Computed values

PBEsol predicts that GaP (space group F-43m) (on the lattice of GaAs) has a mean nearest-neighbour (NN) spacing of 2.452 Å and a ⟨d_NN⟩ (P site, 4-fold coordination) of 2.452 Å.
PET-OMat-S (machine-learned potential) gives Cu₂O (space group Pn-3m) (+1% biaxial strain parallel to (001)) a V/N of 13.1 Å³ per atom. Measurements on unstrained Cu2O (Pn-3m) find a volume of 12.97 Å³/atom (diffraction).
PBE predicts that InB₃N₄ (space group P-43m) (+0.75% biaxial strain parallel to (001)) has a V/N of 8.2 Å³ per atom.
PET-OMAD-S (machine-learned potential) gives Ti₃AlB (space group Pm-3m) a V/N of 15.2 Å³ per atom.